Computed values

PBE predicts that In$_4$PAs$_3$ (space group No. 35) (+3.6% (100) biaxial strain, out-of-plane dimension fixed) (remark: without LO-TO splitting) has a maximum zone-center phonon frequency (no LO-TO splitting) of 263 cm⁻¹.

PBEsol predicts that Li$_5$Cl$_4$Br (space group No. 139) (under 12 GPa) (remark: without LO-TO splitting) has a maximum zone-center phonon frequency (no LO-TO splitting) of 460 cm⁻¹. Experimentally, LiBr0.2Cl0.8 (alloy, Fm-3m) has a highest zone-centre phonon of 189 cm⁻¹ (film, 295 K, far-infrared transmission minimum).

PET-OMat-S (machine-learned potential) predicts that AgNiCu$_2$Al$_4$ (space group No. 47) (remark: without LO-TO splitting) has a maximum zone-center phonon frequency (no LO-TO splitting) of 347 cm⁻¹.

PBE predicts that a 2D sheet of WS$_2$ (-0.5% uniaxial strain along the shortest lattice vector) (remark: without LO-TO splitting) has a maximum zone-center phonon frequency (no LO-TO splitting) of 423 cm⁻¹.

PBE+D3(BJ) predicts that HfZrCl$_8$ (space group No. 3) (remark: without LO-TO splitting) has a maximum zone-center phonon frequency (no LO-TO splitting) of 391 cm⁻¹.

SevenNet-0 (machine-learned potential) gives Mn$_6$AgZnN$_2$ (space group No. 123) (remark: without LO-TO splitting) a maximum zone-center phonon frequency (no LO-TO splitting) of 555 cm⁻¹.

PBEsol predicts that HgCd$_3$S$_2$Se$_2$ (space group No. 156) ((0001) biaxial strain, ε = +3%) (remark: without LO-TO splitting) has a maximum zone-center phonon frequency (no LO-TO splitting) of 273 cm⁻¹.

PBEsol gives In$_2$AlP$_3$ (space group No. 44) (remark: without LO-TO splitting) a maximum zone-center phonon frequency (no LO-TO splitting) of 418 cm⁻¹.